With r2SCAN, we obtain for Ag6InSn (Pmm2) (+1.5% biaxial strain in the (100) plane) a calculated E_gap of 0.00 eV.
Calculations on Al1 N1 Ti3 (Pm-3m, cubic) (+1.5% [110] uniaxial strain) with PBE yield a calculated E_gap of 0.00 eV.
Calculations on Co1 Ni4 Si10 (Immm, orthorhombic) ((100) biaxial strain, ε = -3%) with r2SCAN yield a calculated E_gap of 0.00 eV.
With PBE, we obtain for cerussite (lead carbonate) ((001) biaxial strain, ε = +1%) a calculated E_gap of 3.37 eV. In the lab, unstrained PbCO3 (Pnma) shows a band gap of 4.4 eV.
Calculations on Al2NP (P3m1) with HSE06 yield a calculated E_gap of 0.19 eV.
With PBEsol, we obtain for ordered Hf₀.₅Zr₀.₅ (Pm-3m, cubic) a calculated E_gap of 0.00 eV.
Calculations on H2CoO2 (P-3m1) (-1.5% biaxial strain in the (0001) plane) with r²SCAN+rVV10 yield a calculated E_gap of 0.00 eV.
Calculations on Ba1 Cr1 O2 (P4/mmm, tetragonal) with PBE yield a calculated E_gap of 0.00 eV.
Calculations on β-Ti₃Au (+1.6% biaxial (001) strain at constant perpendicular cell length) with LDA yield a calculated E_gap of 0.00 eV. In experiments on unstrained Ti3Au (A15, Pm-3n), the band gap is 0 eV (a metal, no gap).
Calculations on rutile manganese(II) fluoride (P4₂/mnm, tetragonal) with HSE03 (remark: not the ground state) yield a calculated E_gap of 3.43 eV. Measurements on it find a band gap of 9.0 eV (rutile).
Calculations on ordered In₀.₅Ga₀.₅N (P-4m2, tetragonal) with GW (G0W0@PBEsol) yield a calculated E_gap of 1.14 eV. Measurements on In0.5Ga0.5N (alloy, wurtzite, P63mc) find a band gap of 1.75 eV (film, 295 K, optical absorption).
Calculations on Ag1 K1 Sc2 Se4 (P2/m, monoclinic) with PBE yield a calculated E_gap of 1.03 eV.